CuIn2PS2 in I-4m2 by PBE+D3(BJ) (remark: doubtful: so small a gap may close between the k-points) -> theoretical VBM–CBM gap 0.04 eV
SiO2 (silica) in Pna21, (010) surface plane, 7.1 Å thick layer by HSE06@PBE -> theoretical VBM–CBM gap 5.45 eV; vs measured: bulk SiO2 (amorphous, fused silica): band gap = 9.0 eV (298 K)
BiSb3 in Fm-3m by revPBE -> theoretical VBM–CBM gap 0.00 eV
GaAlNP(11-20) surface in P3m1, 3.5 Å thick layer by PBE -> theoretical VBM–CBM gap 2.51 eV
ordered Hf0.5Zr0.5S2 in P2/m by r2SCAN -> theoretical VBM–CBM gap 1.02 eV
Zn2NCl in P3m1 by PBEsol+D3 -> theoretical VBM–CBM gap 0.00 eV; vs measured: Zn2NCl (Pna21): band gap = 3.21 eV
NbW3S8 in Cm, sheet, 2 layers by r²SCAN+D3(BJ) -> theoretical VBM–CBM gap 0.00 eV
ordered Sn0.75Ge0.25(11-20) surface in P3m1, H-terminated 6.8 Å slab by LDA -> theoretical VBM–CBM gap 1.16 eV